DFT results

Calculations on the (001) surface of orthorhombic LaGaO3 [Pnma] (5.5 Å film) with PBEsol yield a theoretical E$_{g}$ of 2.51 eV. Experiment gives bulk LaGaO3 (orthorhombic perovskite, Pnma) a band gap of 4.4 eV.
Calculations on SnO (stannous oxide) [Pmn2$_{1}$, No. 31] with HSE06@PBE yield a theoretical E$_{g}$ of 2.00 eV. In the lab, SnO (P4/nmm) shows a band gap of 0.7 eV.
With LDA, we obtain for ordered Al$_{0.25}$Ga$_{0.75}$Te$_{0.5}$Se$_{0.25}$S$_{0.25}$ [P3m1, No. 156] a theoretical E$_{g}$ of 0.45 eV.
Calculations on ordered Sr$_{0.5}$Ca$_{0.5}$TiO$_{3}$ [I$\bar{4}$2m, No. 121] with PBE yield a theoretical E$_{g}$ of 2.26 eV.
Calculations on an Al1 Si1 Sr1(11$\bar{2}$0) slab [P$\bar{6}$m2, No. 187] (6.4 Å slab) with PBEsol yield a theoretical E$_{g}$ of 0.00 eV. In the lab, bulk Al1 Si1 Sr1 (phase not stated) shows a band gap of 0 eV (a metal, no gap).
Calculations on Al1 In1 O3 [R32, No. 155] with PBE0@PBE yield a theoretical E$_{g}$ of 4.63 eV.
With vdW-DF, we obtain for a ZrSi2-type hafnium disilicide(001) slab (3.6 Å slab) a theoretical E$_{g}$ of 0.00 eV. In experiments on bulk HfSi2 (Cmcm), the band gap is 0 eV (metallic, no gap).
Calculations on Ag1 O6 Ti2 Y1 [Pmn2$_{1}$, No. 31] with HSE06 yield a theoretical E$_{g}$ of 2.84 eV.
Calculations on a cubic boron arsenide(110) slab (15.2 Å slab) with r²SCAN+D3(BJ) yield a theoretical E$_{g}$ of 0.54 eV. Measurements on BAs (cubic, F-43m) find a band gap of 2.1 eV (single crystal, (110) face, approximate, interior of cleaved surface, p-type, possible tip-induced band bending, scanning tunnelling spectroscopy).
With HSE06, we obtain for the (001) face of paratellurite (tellurium dioxide) (5.6 Å slab) a theoretical E$_{g}$ of 2.19 eV. Measurements on bulk TeO2 (α, P41212) find an optical gap of 3.75 eV.
With r²SCAN, we obtain for an Al4 Li5(11$\bar{2}$0) slab [P$\bar{3}$m1, No. 164] (8.9 Å slab) a theoretical E$_{g}$ of 0.00 eV.
With LDA, we obtain for TaP (tantalum phosphide) [I4$_{1}$md, No. 109] a theoretical E$_{g}$ of 0.00 eV. As measured, it has a band gap of 0 eV (metallic, no gap).
Calculations on ordered Zn$_{0.5}$Cd$_{0.5}$SnAsP [P1, No. 1] with PBE0 yield a theoretical E$_{g}$ of 1.47 eV.
With HSE06@PBE, we obtain for O6 Pb2 S1 Se1 [Pm, No. 6] a theoretical E$_{g}$ of 4.08 eV.
With BLYP, we obtain for Zr2Fe [I4/mcm] a theoretical E$_{g}$ of 0.00 eV. In the lab, it shows a band gap of 0 eV (a metal, no gap).
With LDA, we obtain for the (001) surface of rock-salt PbSe [Fm-3m] (18.3 Å film) a theoretical E$_{g}$ of 0.67 eV. When bulk PbSe (Fm-3m) is measured, the band gap is 0.27 eV (powder, diffuse reflectance).
With r²SCAN, we obtain for a NaCl-type yttrium antimonide(110) slab (6.5 Å slab) a theoretical E$_{g}$ of 0.00 eV.
With PBEsol, we obtain for the (110) face of MgO (magnesia) [Fm$\bar{3}$m, No. 225] (22.5 Å slab) a theoretical E$_{g}$ of 2.11 eV. Experimentally, bulk MgO (rock salt, Fm-3m) has a band gap of 7.7 eV.
With r²SCAN, we obtain for the (110) face of halite (table salt) (6.0 Å slab) a theoretical E$_{g}$ of 4.82 eV. When bulk NaCl (Fm-3m) is measured, the band gap is 8.7 eV (single crystal, direct).
With PBE, we obtain for a CuPt-type GaAs$_{0.5}$Sb$_{0.5}$(11$\bar{2}$0) slab (8.5 Å slab) a theoretical E$_{g}$ of 0.79 eV. In the lab, bulk GaAs0.5Sb0.5 (alloy, F-43m) shows a band gap of 0.81 eV.
With HSE06@PBE, we obtain for an isolated sheet of ordered MoTe$_{1.5}$S$_{0.5}$ [Cm, No. 8] (1-layer) a theoretical E$_{g}$ of 1.57 eV.
Calculations on an isolated sheet of O5 S3 W4 [Cm, No. 8] (2-layer slab) with PBE+D3(BJ) yield a theoretical E$_{g}$ of 0.93 eV.
With PBEsol, we obtain for an AuCu3-type ScIn$_{3}$(111) slab [Pm$\bar{3}$m, No. 221] (12.9 Å slab) a theoretical E$_{g}$ of 0.00 eV.
With PBEsol, we obtain for YNbO$_{4}$ (yttrium niobate) [P2$_{1}$, No. 4] a theoretical E$_{g}$ of 2.86 eV. In experiments on YNbO4 (C2/c), the band gap is 4.1 eV (powder, absorption edge and luminescence excitation).